Computed values

| compound | symmetry | case | theory | result | measured |
|---|---|---|---|---|---|
| Y-Fe-Ru compound Y$_2$FeRu | #139 | (1 1 2) face | r2SCAN | surface energy σ 1.2 J m-2 | - |
| V2P3 | Cmcm | - | the learned potential PET-OMATPES, at its own relaxed structure and not DFT's | MLIP-relaxed volume 13.89 Å3/atom; formation energy ΔE$_f$ with structures relaxed and evaluated by a machine-learned interatomic potential -0.655 eV per atom; energy relative to competing phases from a machine-learning potential at its own optimized geometries 76 meV per atom | - |
| L12 HfPt$_3$ | - | - | r2SCAN | cell volume per atom 16 Å3/atom | HfPt3 (P63/mmc): volume = 15.83 Å³/atom (diffraction) |
| Zn2CoF6 | P-421m | - | r²SCAN+U | maximum local moment m$_{max}$ 2.64 μB; saturation magnetization 0.00 T; energy change from FM to the most stable non-FM ordering -11 meV per magnetic atom | - |